DFT results

Compound	Symmetry	Case	Theory	Remark	Result	lab value
amorphous phase of InGaZnO$_4$ (270 K/ps quench)	-	O atom (bonded to 2 Ga and 1 Zn; 2.99 Å from the defect) at an O vacancy (charge 0; the missing O was bonded to 1 In, 2 Ga and 1 Zn; nearest metals Ga at 1.5 Å, Zn at 1.7 Å, Ga at 2.4 Å, In at 2.5 Å and In at 3.5 Å)	DFT-r2SCAN	not checked against measurements; a learned potential made the glass; with the core hole its sign may differ	initial-state O 1s binding-energy shift (relative to its element's mean in the defect-free film) 0.34 eV; initial-state O 1s binding-energy shift (relative to the same atom without the defect) 0.12 eV	-
RuCp2 adsorbed on 4H-SiC(0001), with one H on each top Si atom	-	coverage 1.02 per nm², intact	r2SCAN+rVV10	-	net Bader charge on the adsorbate -0.01 e; vacuum level shift on adsorption -0.09 eV	-
polar orthorhombic (Pca21) Hf0.5Zr0.5O2 with Lu on 3.12% of the cation sites and Ta on 3.12% of the cation sites	-	stress-free, one quasi-random Hf15Zr15LuTaO64 cell, single domain, axis 1 the long one and 3 along the polarization as counted from fluorite	DFT (LDA)	not checked against measurements	piezoelectric constant e33 -1.60 C/m²; piezoelectric constant e31 -1.30 C/m²; piezoelectric constant e32 -1.51 C/m²; piezoelectric constant e15 -0.18 C/m²; piezoelectric constant e24 0.74 C/m²	-
gas-phase ligand exchange between AlCl3 and AlH3 to form AlHCl2 and AlH2Cl	-	-	PW6B95-D3(BJ)//ωB97X-D3(BJ)	not checked against measurements	reaction enthalpy at 298 K -18.9 kJ/mol	-
P2O5-SiO2 glass with an atomic ratio Si:P of 8:1 (model composition Si$_{32}$P$_4$O$_{74}$)	-	reaction P-O + HF → P-F + H-O of one molecule with one P-O bond, at one 1.59 Å bond picked for a low product, with the attacked P bonded to 4 O, and the leaving O to 2 P at an angle of 132° to the bond	r2SCAN+rVV10	barely checked against measurements; the glass is a bond-switching model; other bonds change too; probably about 0.2 eV too low, to judge by coupled cluster on molecules; the highest of 2 saddles; the H passes by way of another atom; a higher saddle may lie on the way	transition-state energy (relative to the free gas and the empty glass) 0.84 eV; activation barrier (from the molecule's lowest state beside the bond) 1.59 eV	-
amorphous Si$_3$N$_4$ with surface densities of 4.3 NH$_2$ and 4.3 NH per nm²	-	reaction ethanedithiol → C2H5S2* + H* (by S-H scission, opening one of the surface's Si-N bonds; ethanedithiol = 1,2-ethanedithiol), 1.16 nm² cell, gas at 10 Pa	transition-state theory on r2SCAN+rVV10	this method missed its lab check on sticking probabilities; a lower path may exist; its edge-sharing tetrahedra may be unusually reactive; one patch of a glass that a learned potential made; the product can fall back, so it assumes a further step that takes 1 s; the slab has a lower form; with estimated vibrations	log10 of the net rate per site in s⁻¹, ignoring competing reactions (150 °C) -7.1; log10 of the net rate per site in s⁻¹, ignoring competing reactions (250 °C) -8.5; log10 of the net rate per site in s⁻¹, ignoring competing reactions (350 °C) -9.5; log10 of the net rate per site in s⁻¹, ignoring competing reactions (450 °C) -10.1	-
W	Im-3m	Ru on W's site at the coherent twin boundary on (112)	DFT-r2SCAN	not checked against measurements	segregation energy (on the site nearest the fault plane, negative if bound) -0.496 eV; segregation energy (on the lowest site near the fault, negative if bound) -0.607 eV	-
BLaPt$_2$	P6$_2$22	-	DFT-r2SCAN	-	lattice constant a 5.554 Å; lattice constant c 7.975 Å	a = 5.522, c = 7.898 Å (diffraction)
gas-phase reaction SnHMe3 → SnHMe2 + Me	-	-	CCSD(T)//PBE0-D3(BJ)	-	bond dissociation enthalpy at 298 K 292.9 kJ/mol	-
L12 MgAg3	Pm-3m	r2SCAN structure	r2SCAN + spin-orbit coupling + Boltzmann transport with a constant mean free path	not checked against measurements	transverse orbital magnetoresistance Δρ/ρ (averaged over three axes, with field times mean free path at 100 T nm) 2.5 %; transverse orbital magnetoresistance Δρ/ρ (averaged over three axes, with field times mean free path at 1000 T nm) 40 %; longitudinal orbital magnetoresistance Δρ/ρ (averaged over three axes, with field times mean free path at 100 T nm) 1.1 %; longitudinal orbital magnetoresistance Δρ/ρ (averaged over three axes, with field times mean free path at 1000 T nm) 14 %	-
gas-phase reaction HfCpCl3 + cyclo[NHSiH2NHSiH2] → Hf(NHSiH2NHSiH2Cl)CpCl2	-	second reactant: a molecular model of a silazane ring of two Si; surface modeled: silicon nitride	r2SCAN-D4//ωB97X-D3(BJ)	not checked against measurements; a structure keeps a stray imaginary mode	activation enthalpy at 298 K (from separated reactants, singlet path) -9.7 kJ/mol	-
oxygen vacancy (V_O) close to the interface between amorphous HfO$_2$ and amorphous InGaZnO$_4$	-	1.5 Å into the amorphous HfO2 from interface 2, total charge +2, reaction: among the atoms of H in the O vacancy + H on a nearby anion, a step that breaks Hf-O, Hf-O, Hf-O and O-H and forms Hf-O, Hf-O and O-H	DFT-r2SCAN	one path at one site in one model; not checked against measurements	reaction energy (final less initial state) 0.04 eV	-
normal near-interfacial Si-Si bond in a nitrided-SiO$_2$-on-Si structure ((001) orientation)	-	1.2 Å into the Si from interface 1, total charge 0, reaction: Si-Si + H2 → Si-H + H-Si	DFT-r2SCAN	one path at one site in one model; only H's modes are counted; not checked against measurements	zero-point correction to the forward barrier (with hydrogen) -0.007 eV; zero-point correction to the forward barrier (with deuterium) -0.005 eV; zero-point correction to the reverse barrier (with hydrogen) -0.099 eV; zero-point correction to the reverse barrier (with deuterium) -0.070 eV; zero-point correction to the reaction energy (with hydrogen) 0.092 eV; zero-point correction to the reaction energy (with deuterium) 0.065 eV	-
a-InGaZnO (In:Ga:Zn = 5:1:6)	-	metal with a share of the trapped electrons at an O vacancy (charge 0)	HSE06 ΔSCF on r2SCAN geometries	not checked against measurements; a learned potential made the glass; some sites may ionize in a larger cell; some sites include a lasting rearrangement of the glass	core-level In 3d binding-energy shift (relative to its element's mean in the defect-free film, highest of 15 sites where that is In) 0.17 eV; scatter (1σ) of the core-level In 3d binding-energy shift (over 15 sites where that is In) 0.31 eV; core-level In 3d binding-energy shift (relative to its element's mean in the defect-free film, mean over the 8 sites where it's bonded to 3 O) -0.30 eV; core-level In 3d binding-energy shift (relative to its element's mean in the defect-free film, mean over the 6 sites where it's bonded to 4 O) -0.40 eV	-
the third transition state in the aqueous cleavage of the Si-N bond of Si(OH)3-N(SiH3)2 (a cluster model of silicon nitride) by water (helped by H2SO4)	-	3 further explicit waters, etchant at 1 mol/L, its parts already together, associative path; at this point: Si-N breaks	ωB97M-V/SMD//B3LYP-D4	-	Si-N Wiberg bond order (bond to the leaving group) 0.22; intrinsic atomic orbital charge on the central Si 1.89 e; intrinsic atomic orbital charge on the leaving N -1.13 e	-
a-InGaZnO (In:Ga:Zn = 1:1:2)	-	In atom (bonded to 5 O; 2.84 Å from the defect) at an O vacancy holding one H (charge +1; as H on metal; the missing O was bonded to 1 In and 2 Zn; nearest metals Zn at 1.8 Å, Zn at 1.9 Å, In at 2.8 Å, Zn at 2.8 Å and Zn at 3.3 Å)	HSE06 on r2SCAN geometries	such values missed their lab check, which had only other elements; a learned potential made the glass	quadrupole coupling C_Q of ¹¹⁵In -483 MHz	-
unpassivated Mo(110) surface	-	reaction NMe2* + H* → HNMe2 (ligand's removal by adsorbed hydrogen; following HNMe2 → NMe2* + H*), 1.12 nm² cell	RPBE//r2SCAN+rVV10	not checked against measurements	activation barrier 1.56 eV; overall barrier (largest rise from any state to a later one, desorption included) 1.56 eV	-
aqueous Hf–O cleavage reaction between NH$_2$OH (reacting at its O site) and Hf(OH)$_3$-OHf(OH)$_3$ (a molecular model of HfO$_2$)	-	3 further explicit waters, etchant at 1 mol/L, a path on which the metal first binds the new group	PBE0-D3(BJ)/SMD//B3LYP-D4	this method missed its lab check; includes the metal's uptake of water; the metal may hold too few waters; forms with a further bridge, which can be much lower, were left out	Gibbs energy of the reactant complex relative to the separated reactants (25 °C) -70.8 kJ/mol; Gibbs energy of the first transition state relative to the separated reactants (Hf-O forms and H transfer, 25 °C) -27.7 kJ/mol; Gibbs energy of the first intermediate relative to the separated reactants (with the bond whole and a new group other than water on the metal, 25 °C) -65.7 kJ/mol; Gibbs energy of the second transition state relative to the separated reactants (H transfer, 25 °C) -54.3 kJ/mol; Gibbs energy of the second intermediate relative to the separated reactants (with the bond whole and a new group other than water on the metal, 25 °C) -69.2 kJ/mol; Gibbs energy of the third transition state relative to the separated reactants (Hf-O breaks, 25 °C) -26.0 kJ/mol	-
the aqueous equilibrium [Co(H2O2)(O2)(H2O)4]⁺ + HO2⁻ ⇌ [Co(HO2)(H2O2)(O2)(H2O)3] + H2O	-	ligand, in any protonation state: peroxide	ωB97M-V/C-PCM//B3LYP-D4 with no outer waters	the same calculation in ωB97M-V/SMD missed its lab check; a ligand is largely a radical, so the oxidation state is only formal	log10 of the binding constant at 25 °C 17.3	-
HCl-induced splitting of GeF$_3$-OGe(OH)$_3$ (GeO$_2$ model cluster) at its Ge–O bond under aqueous conditions	-	3 further explicit waters, etchant at 1 mol/L, its parts already together, associative path	ωB97M-V/C-PCM//B3LYP-D4	this method missed its lab check; no saddle was found, so a constrained structure stands in for it	Gibbs energy of the first transition state relative to the separated reactants (Ge-O forms, 25 °C) 19.2 kJ/mol	-
reaction Cu(acac)2* → Cu(CH3C(O)CHC(CH2)O)(acac)* + H* on Al-terminated θ-CuAl2(001) precovered with 5.5 C2H5 per nm²	-	1.83 nm² cell, acac: acetylacetonate	RPBE//rev-vdW-DF2	the surface itself rearranges; it may split as it lands; the layer rearranges into a higher form than its reference, and a lower one may exist; the reactant is unbound in this method, so this means little	activation barrier from the adsorbed reactant 4.50 eV	-
wurtzite AlN	P63mc	N on Al's site, charge -1, spin 1/2, about Cs symmetry, nucleus: Al with 4 N at 1.87 to 1.95 Å, 2.33 Å from the atom with the most spin, mean of 2 alike	DFT-HSE06	the isotropic part lacks core polarization	principal ²⁷Al hyperfine value (smallest in size) 9.89 MHz; principal ²⁷Al hyperfine value (middle in size) 10.7 MHz; principal ²⁷Al hyperfine value (largest in size) 15.4 MHz	-
zinc-blende gallium arsenide	-	interstitial boron diffusion, path: the lowest for long-range travel, charge +1	DFT-PBEsol	a rival form or path lies close; the same calculation in r2SCAN missed its lab check	migration volume (positive if pressure raises the barrier) 1.5 Å³; slope of the migration barrier with tensile biaxial strain in the (001) plane (minimum over orientations) -44 meV/%; slope of the migration barrier with tensile biaxial strain in the (001) plane (maximum over orientations) 67 meV/%; slope of the migration barrier with tensile strain under uniaxial stress along [110] (minimum over orientations) -60 meV/%; slope of the migration barrier with tensile strain under uniaxial stress along [110] (maximum over orientations) 46 meV/%	-
crystalline GaF$_3$	R-3c	etch reaction GaF3(s) + 2 CH3OH(g) → GaF(OCH3)2(g) + 2 HF(g)	ωB97M-V//r2SCAN+rVV10	only r2SCAN+rVV10 has a lab check's verdict	overall reaction energy per atom removed 3.22 eV	-
a-InGaZnO (In:Ga:Zn = 1:2:1)	-	O atom (bonded to 2 In, 1 Ga and 1 Zn; 3.90 Å from the defect) at interstitial H (charge +1; as a hydroxyl; nearest metals Ga at 2.4 Å, Zn at 2.7 Å, In at 2.7 Å, Ga at 2.8 Å and In at 3.0 Å)	LAK on r2SCAN geometries	such values missed their lab check; a learned potential made the glass	quadrupole coupling C_Q of ¹⁷O -1.85 MHz	-
Gd-substituted polar orthorhombic HfO$_2$ with Gd on 12.5% of cation sites and 3.12% of the O sites vacant to compensate it	-	stress-free, one quasi-random Hf28Gd4O62 cell, uniform polarization reversal with oxygen crossing the cation planes, through Pbcm	r2SCAN+rVV10	not checked against measurements	switching barrier 178.4 meV per formula unit; energy of the reversed state relative to the start, with the dopants left in place 26.2 meV per formula unit; spontaneous polarization (half the charge switched along c) 69.3 μC/cm²	-
an isolated pair of neutral Ga and In atoms	-	lowest electronic state found	scalar-relativistic r2SCAN	-	highest occupied orbital energy (0.3 Å apart) -3.63 eV; highest occupied orbital energy (0.35 Å apart) -1.06 eV; highest occupied orbital energy (0.4 Å apart) -4.35 eV; highest occupied orbital energy (0.45 Å apart) -6.89 eV; highest occupied orbital energy (0.5 Å apart) -6.85 eV; highest occupied orbital energy (0.6 Å apart) -6.21 eV	-
hydrogen as an impurity at the asymmetrical 70° (10 $\bar{6}$ $\bar{4}$ 1)//(8 $\bar{6}$ $\bar{2}$ $\bar{9}$) boundary in h.c.p. ruthenium	-	lowest arrangement found, 1.99 solute atoms per nm²	r2SCAN + Landauer transport	this method missed its lab check on pure metals' clean boundaries	specific resistance added to the clean boundary's -0.005 fΩ m²; specific resistance 0.754 fΩ m²; mean electron reflection probability (incident from the (10 -6 -4 1) grain) 51.4 %; mean electron reflection probability (incident from the (8 -6 -2 -9) grain) 57.3 %; Landauer conductance per area 0.7205 ×10¹⁵ S/m²	-
*SiBrCH$_3$ → *CH$_3$ + *SiBr on the Si-terminated (10$\bar{1}$2) facet of NbSi$_2$	-	-	harmonic transition-state theory on rev-vdW-DF2	this method missed its lab check on barriers	log10 of the forward rate constant in s⁻¹ (200 °C) 1.0; log10 of the forward rate constant in s⁻¹ (300 °C) 3.0; log10 of the forward rate constant in s⁻¹ (400 °C) 4.4; log10 of the backward rate constant in s⁻¹ (300 °C, per site at unit coverages) -1.4	-
alpha-gallium nitride	-	substitutional antimony on the gallium site (Sb$_{\mathrm{Ga}}$), charge +1, spin 1/2, about C3v symmetry, nucleus: Ga with 4 N at 1.92 to 1.97 Å, 3.88 Å from the atom with the most spin, mean of 6 alike	r2SCAN on HSE06 geometries	the isotropic part lacks core polarization; in a test radical the isotropic part was over 25% off the all-electron value	isotropic ⁶⁹Ga hyperfine coupling a -2.65 MHz; axial ⁶⁹Ga hyperfine coupling b (A∥ = a + 2b) 0.42 MHz	-
H atom transfer from adsorbed WO(OH) to the Si-terminated (112) surface of tetragonal WSi$_2$, leaving WO$_2$*	-	-	optB88-vdW//rev-vdW-DF2	this method puts whole depositions too far uphill; the surface itself rearranges	reaction energy (each species adsorbed separately) -0.65 eV	-
an isolated pair of neutral Se and Ba atoms	-	lowest electronic state found, classical scattering by the repulsive part of the potential, by centre-of-mass energy	scalar-relativistic MP2	not checked against measurements	momentum-transfer cross section (at 100 eV) 5.48 Å²; momentum-transfer cross section (at 300 eV) 3.35 Å²	-